Simulation summary

| Crystal | Symmetry | Case | Method | Remark | Result | expt. |
|---|---|---|---|---|---|---|
| HfV3C2N2 | P3m1 | - | HSE06 | - | theoretical band gap 0.00 eV | - |
| MgHgS2 | Pmc21 | - | SCAN+rVV10 | - | hole mass (harmonic mean over directions) 0.539 m_e | - |
| cubic ZrPtGe | F-43m | at a pressure of 3 GPa | HSE06 | - | theoretical smallest direct gap 2.517 eV | - |
| stannite-type Cu2ZnSiS4 | - | - | PBEsol | - | elastic constant C13 75.87 GPa; elastic constant C33 122.0 GPa; elastic constant C44 51.36 GPa; Poisson's ratio (Hill average) 0.321; longitudinal speed of sound in a polycrystal 5.862 km/s; transverse speed of sound in a polycrystal 3.013 km/s | - |
| monoclinic ordered AuInS1.5Se0.5 | C2 | - | HSE06 | - | theoretical smallest direct gap 2.391 eV | - |
| tetragonal HfAu | P4/nmm | - | RPA@r2SCAN | doubtful: it includes the strain energy of another functional's geometry | formation energy -0.53 eV per atom | - |
| monoclinic RbSiH2 | C2 | - | PBEsol | - | hole mass (harmonic mean over directions) 2.160 m_e; shear modulus (Hill average) 2.75 GPa; Young's modulus (Hill average) 7.55 GPa; Poisson's ratio (Hill average) 0.375; longitudinal speed of sound in a polycrystal 2.568 km/s | - |
| orthorhombic RhPt5 | Cmmm | +1.5% (010) biaxial strain | MACE-MPA-0 (machine-learned potential) | - | lowest optical phonon at the zone centre (negative if imaginary) 98.67 cm⁻¹ | - |
| rhombohedral NaLi2P | R3m | - | r²SCAN | - | volume 19.3 Å³ per atom | - |
| tetragonal Cu2HgPbS4 | I-42m | - | HSE06 | - | volume 22.3 Å³ per atom | - |
| K2Au2Se3S | Amm2 | - | PBEsol | - | bulk modulus 24 GPa | - |
| rhombohedral InNiF6 | R-3 | - | HSE06 | doubtful: the run may have ended in a false, metastable or unconverged electronic or spin state | largest spin moment on one atom 0.911 μB | - |
| monoclinic Mg2Cd4TeSSe4 | C2/m | - | PET-MAD-S 1.6 (machine-learned potential) | - | bulk modulus 63 GPa | - |
| KAlGe | P-6m2 | - | PBEsol+D3(BJ) | - | volume 27.2 Å³ per atom | - |
| trigonal Ag3Al2GaSe6 | P31m | - | HSE06 | - | density 5.891 g/cm³; mean distance to the nearest neighbour 2.549 Å; lattice constant a 6.478 Å; lattice constant c 7.145 Å; mean distance from Al to its 6 nearest neighbours 2.567 Å; mean distance from Ga to its 6 nearest neighbours 2.606 Å | - |
| orthorhombic SrCuNiZn2 | Cmcm | - | MACE-MPA-0 (machine-learned potential) | - | shear modulus (Hill average) 22.42 GPa; Young's modulus (Hill average) 59.43 GPa; Poisson's ratio (Hill average) 0.325; longitudinal speed of sound in a polycrystal 3.803 km/s; transverse speed of sound in a polycrystal 1.936 km/s; elastic Debye temperature 242.4 K | - |
| Hf2Zr2Al3 | P6/mmm | - | BLYP | - | theoretical band gap 0.00 eV | - |
| tetragonal Ag4Cu | I4/mmm | - | HSE12 | - | volume 16.6 Å³ per atom | - |
| tetragonal Sc4TiNbIn6 | I4/mmm | - | WC | - | density of states within about 0.4 eV of the Fermi level 0.841 states/eV per atom; largest spin moment on one atom 0.000 μB | - |
| tetragonal CsBaCl3 | P4/mbm | - | PET-OMAD-S (machine-learned potential) | - | volume 38.7 Å³ per atom | - |
| hexagonal Ni3In2Sn | P6/mmm | - | PBEsol | - | bulk modulus 124 GPa | - |
| ZnTe | F-43m | - | SCAN | - | volume 28.2 Å³ per atom | volume 28.22 Å³/atom (diffraction) |
| cubic VCu3 | Fm-3m | - | r2SCAN+rVV10 | - | density of states within about 0.2 eV of the Fermi level 0.532 states/eV per atom; mean Fermi velocity 2.944 10⁵ m/s | - |
| RbMgN3O6 | R3 | - | PBEsol | - | lowest optical phonon at the zone centre (negative if imaginary) 76.40 cm⁻¹; mean electronic relative permittivity 2.839; long-wavelength refractive index (mean over directions) 1.685; birefringence (extraordinary less ordinary index) -0.017 | - |